Simulation summary

1. orthorhombic As1 Ge2 Pd8 (space group Immm): r²SCAN average volume per atom 15.2 A^3/atom
2. monoclinic Ba1 H3 N3 Na1 O6 P3 (space group C2/m): r²SCAN average volume per atom 11.8 A^3/atom; vs observed: volume 11.78 Å³/atom (diffraction)
3. CsAmCl6 (space group R-3m): r2SCAN+rVV10 average volume per atom 31.3 A^3/atom
4. Pd10Au11Sn3 (space group P4mm): r²SCAN average volume per atom 16.7 A^3/atom